First-principles data

- cubic In1 N4 Ti3 in Pm-3m: PET-OMat-S (machine-learned potential) formation energy -1.04 eV/atom
- rhombohedral Al2 Ga1 In1 S6 in R3, (11-20)-plane biaxial strain: +3.6%, cell clamped out of plane: revPBE calculated smallest direct gap 1.415 eV
- Tb2FeGe4 in Cmcm: DFT (PBE) volume 20.0 Å³/atom
- t-Te, +1% biaxial strain parallel to (0001): DFT (r2SCAN) volume 37.0 Å³/atom [measured: unstrained Te (P3121): volume = 33.99 Å³/atom (diffraction)]
- cubic O6 Ru1 Sn1 Sr2 in Fm-3m: DFT (PBE) density of states within about 0.2 eV of the Fermi level 0.438 states/eV per atom, spin polarisation near the Fermi level -92.67 %, largest spin moment on one atom 1.394 μB
- monoclinic Hf3 O8 Ti1 in P2/m, at 6 GPa: DFT (PBE) volume 12.0 Å³/atom
- orthorhombic Co3 Ni1 Si8 in Cmmm, at 15 GPa: DFT (PBEsol) longest distance from Ni to its first shell of neighbours 2.277 Å, change in volume -6.531 %
- monoclinic In1 O8 Sc3 Zn2 in Cm, +0.5% biaxial strain parallel to (010): MACE-MPA-0 (machine-learned potential) energy relative to the unstrained cell 0.392 meV/atom, mean in-plane stress, positive in tension 0.979 GPa
- rock-salt ScN in Fm-3m, +1% biaxial strain parallel to (001): SevenNet-l3i5 (machine-learned potential) lowest optical phonon at the zone centre (negative if imaginary) 286.3 cm⁻¹
- hexagonal Hf1 N2 Ti1 in P-6m2, uniaxial [1-100] strain of -1%: r2SCAN+rVV10 density of states within about 0.2 eV of the Fermi level 0.266 states/eV per atom
- tetragonal Ba1 Hf2 O6 Sr1 in P4/mmm: DFT (PBEsol) electron effective mass 0.46 m_e
- hexagonal Ga2 H3 O9 P3 in P6_3/m: DFT (PBEsol) (remark: doubtful) hole mass (harmonic mean over directions) 6.258 m_e
- wurtzite ZnS: AM05 volume 19.4 Å³/atom [measured: volume = 19.81 Å³/atom (diffraction)]
- tetragonal Hf1 O8 Si2 Ti1 in I-4m2: DFT (PBEsol) electron effective mass 3.32 m_e
- cubic Fe1 O6 Sr2 Ti1 in Fm-3m, uniaxial [110] strain of +1.5%: SCAN (remark: doubtful: the run may have ended in a false, metastable or unconverged electronic or spin state) magnetic moment 0.20 μB/atom
- orthorhombic Ga1 In1 Se1 Te1 in Fmmm, uniaxial [010] strain of -0.75%: DFT (PBEsol) longest distance from Ga to its first shell of neighbours 2.643 Å
- tetragonal Mo1 S6 V2 in P4_2/mnm, at 15 GPa: DFT (r2SCAN) density of states within about 0.4 eV of the Fermi level 0.592 states/eV per atom
- HfZrO4 in P21/c: DFT (LDA) energy relative to the I-4m2 structure 10.50 meV/atom
- trigonal Hg6 S3 Se1 Te2 in P3m1: DFT (LDA) density 8.082 g/cm³, mean distance to the nearest neighbour 2.582 Å, lattice constant a 4.284 Å, lattice constant c 21.12 Å, mean distance from the Hg site to its 4 nearest neighbours 2.634 Å
- trigonal Cd2 Mg1 S2 Se1 in P3m1, -2.4% biaxial strain parallel to (11-20): DFT (LDA) volume 24.2 Å³/atom
- monoclinic As2 Eu1 Ga2 in P2/m: PBE+U formation energy -0.65 eV/atom
- hexagonal Al1 C2 Ta3 in P6_3/mmc, +3.6% biaxial strain parallel to (0001): RPBE volume 14.1 Å³/atom [measured: unstrained Al1 C2 Ta3 (P63/mmc): volume = 13.18 Å³/atom (293 K, diffraction)]
- monoclinic Mo1 S3 Te1 W1 in P2_1/m: r2SCAN+rVV10 (remark: without LO-TO splitting) highest zone-center phonon 434 cm-1
- Na2H2SbCl in Pm: DFT (PBE) formation energy -0.50 eV/atom